DFT results

Formula	Space group	Case	Method	Result	experimental value
MnFe4Si3	Amm2	interstitial H	r²SCAN	binding energy of one added H atom 0.11 eV; volume that one added H atom takes up -0.2 Å³; change of the cell's net moment with one H atom added -0.67 μB; net moment lost on adding one H atom 0.67 μB	-
clinopyroxene magnesium metagermanate	-	-	r²SCAN	volume 10.9 Å³/atom	volume 10.88 Å³/atom (293 K, diffraction)
CdGaPS	R3m	-	HSE06 with spin-orbit coupling where it matters, at 300 K	density-of-states mass of the holes in HSE06 0.65 mₑ	-
layered perovskite strontium pyroniobate	No. 36	-	r²SCAN	bulk modulus 110 GPa	-
CrO3 (chromic anhydride)	No. 40	-	r²SCAN	electronic permittivity 3.74; lowest optical vibration at Γ 64 cm⁻¹; highest vibration at Γ, with the longitudinal shift 1105 cm⁻¹	-
MgPdZn2	No. 139	neutral Zn vacancy defect, Zn-rich	r²SCAN	formation energy 0.83 eV	-
Mg6Ni	P-1	(01-3) surface, no spin	r²SCAN	surface energy 0.82 J/m2	-
AsPd72Si23	No. 1	-	r²SCAN	net magnetic moment 0.00 μB/atom	-
Ag8Cd3Ga8PbS32Zn12	No. 1	-	r²SCANh	volume 21.4 Å³/atom	-
TbPt2Cu3	P6/mmm	(11-21) surface	r²SCAN	surface energy 1.61 J/m2	-
Ag3NdTe3	No. 148	neutral Te vacancy defect, Te-rich	r²SCAN+rVV10	formation energy 2.09 eV	-
Fe3NiP2	No. 26	-	r²SCAN	bulk modulus 215 GPa	-
AgAlSe4Sn	No. 82	-	r²SCAN+rVV10	density 5.09 g/cm³; energy above competing phases 16 meV/atom; cohesive energy 3.61 eV/atom	-
Na2LiCl3	P-3m1	-	r²SCAN	net magnetic moment 0.00 μB/atom	-
CaCu3Mn3O12Ru(10-10) surface	No. 148	-	r²SCAN	surface energy 1.54 J/m2	-
Al4CdSb4Te	No. 160	-	HSE06	calculated band gap 1.82 eV	-